GGA-PBEsol gives Ba4 Bi3 in No. 220 a formation energy of -0.9 eV per atom. LDA predicts that La2 S1 Se2 in No. 187 has a bulk modulus of 55 GPa. GGA-PBE predicts that Sb2 Sr1 Zn2 in No. 164 has a formation energy of -0.5 eV per atom. WC gives Al3 Co1 Ta1 Ti1 in No. 38 a density of states within about 0.2 eV of the Fermi level of 0.449 states/eV per atom. PET-OMAD-S (machine-learned potential) gives C2 Sc1 Ta1 in No. 166 a lowest optical phonon at the zone centre (negative if imaginary) of 192.9 cm⁻¹. HSE06@PBE predicts that Cs1 O1 in No. 71 (+1% axial strain in the [001] direction) has a calculated band gap of 3.4 eV. Experimentally, Fe (Im-3m) has an ordered moment of 2.2 μB (for Fe, polarized neutron diffraction). GGA-PBE predicts that bcc Fe in Im-3m has a density of states within about 0.2 eV of the Fermi level of 0.969 states/eV per atom, a mean Fermi velocity of 3.976 10⁵ m/s, a spin polarisation near the Fermi level of 46.42 % and a largest spin moment on one atom of 2.166 μB. r²SCAN gives hcp Ru a density of states within about 0.2 eV of the Fermi level of 0.740 states/eV per atom and a mean Fermi velocity of 7.353 10⁵ m/s. r²SCAN gives Co2 Fe1 In1 in No. 123 a mean Fermi velocity of 5.162 10⁵ m/s and a largest spin moment on one atom of 3.008 μB. revPBE predicts that Hf1 O8 Ti1 W2 in No. 35 ((001) in-plane biaxial strain of -1.5%) has a density of states within about 0.4 eV of the Fermi level of 0.500 states/eV per atom, an energy relative to the unstrained cell of 5.520 meV/atom and a mean in-plane stress, positive in tension of -4.562 GPa. MACE-MPA-0 (machine-learned potential) gives Bi1 K1 O6 Pb2 in No. 121 a lowest optical phonon at the zone centre (negative if imaginary) of -183.7 cm⁻¹. When unstrained Al1 Cl4 Cu1 (P-42c) is measured, the optical gap is 4.39 eV (powder, diffuse reflectance). HSE gives Al1 Cl4 Cu1 in No. 112 (+1.5% shear, axes [001] and [110]) a calculated smallest direct gap of 4.646 eV.